First-principles data

LDA run on tetragonal NbPt2Ni in I4/mmm, using the HfPt2Ni cell parameters finished: near-Fermi-level density of states (DOS, window half-width ≈ 0.2 eV) = 0.506 states/eV per atom, mean Fermi speed = 4.231 10⁵ m/s, maximum site-projected spin moment = 0.000 Bohr magnetons
r²SCAN+D3(BJ) run on trigonal TiPt2S3Se3 in P3m1, (0001)-plane biaxial strain: +1.6% finished: ΔE vs. the undeformed cell = 5.537 meV per atom, average in-plane stress (tensile positive) = 2.700 GPa
PBEsol run on Cd3Zn3Se5Te in P3m1, +0.8% biaxial strain in the (0001) plane (remark: doubtful: two programs disagree under PBEsol) finished: hole eff. mass (directional harmonic avg.) = 0.317 m_e
PBEsol+U run on hexagonal CsNiF3 in P6_3/mmc, spin-polarized, FM finished: maximum site-projected spin moment = 1.734 Bohr magnetons [experiment: CsNiF3 (P63/mmc): ordered moment 2.26 μB (for Ni, neutron diffraction)]
PBEsol+SOC run on Nb2MoRu in P4/mmm, on the lattice of Nb2MoCo finished: calculated band gap = 0.0 eV
PBEsol run on rhombohedral Sc4Ag2CuAl in R-3m finished: volume = 19 Å3/atom
LDA run on monoclinic AuCu3Sn4 in C2/m (remark: doubtful: it includes the strain energy of another functional's geometry) finished: ΔEf = 0.0 eV atom⁻¹
TASK run on hexagonal BaAuBi in P6_3/mmc finished: calculated band gap = 0.0 eV
PBEsol run on tetragonal Ti8Cr in I4/mmm finished: lowest zone-center optical phonon frequency (negative if imaginary) = -86.71 cm⁻¹
r2SCAN run on orthorhombic Nb7C2N5 in Immm, Immm ordered phase, 29% dissimilar pairs finished: ΔEf = -1.0 eV atom⁻¹
HSE06 run on Ge3Sc2Se2Te4 in R3m (remark: doubtful: it includes the strain energy of another functional's geometry) finished: ΔEf = -0.7 eV atom⁻¹
HSE06 run on rhombohedral Be2Zn5S7 in R3m finished: volume = 18 Å3/atom
MS2 run on Cs2AuH5 in I4mm, -2% biaxial strain in the (001) plane finished: calculated band gap = 1.6 eV
PBEsol run on monoclinic Fe2Pt5Ni3 in C2/m, [010] axis strained uniaxially by -2% finished: a-axis lattice constant = 8.483 angstrom, cell length b = 3.595 angstrom, unit-cell edge length c = 8.564 angstrom, density = 16.07 g cm⁻³, average nearest-neighbour interatomic distance = 2.570 angstrom, minimum first-shell distance around Ni = 2.543 angstrom
PBEsol run on orthorhombic Cu2MnSnS4 in Fmm2 finished: Voigt–Reuss–Hill shear modulus = 23.37 GPa, VRH Young's modulus = 63.62 GPa, maximum site-projected spin moment = 3.959 Bohr magnetons, Poisson's ratio from the Hill-averaged bulk and shear moduli = 0.361, isotropic aggregate VP = 4.864 km/s, isotropic aggregate VS = 2.268 km/s [experiment: Cu2MnSnS4 (I-42m): ordered moment 4.28 μB (single crystal, for Mn, 2 K, single-crystal neutron diffraction)]
HSE06 run on orthorhombic Ba4MgZn3Ge4 in Imm2 (remark: doubtful: it includes the strain energy of another functional's geometry) finished: ΔEf = -0.5 eV atom⁻¹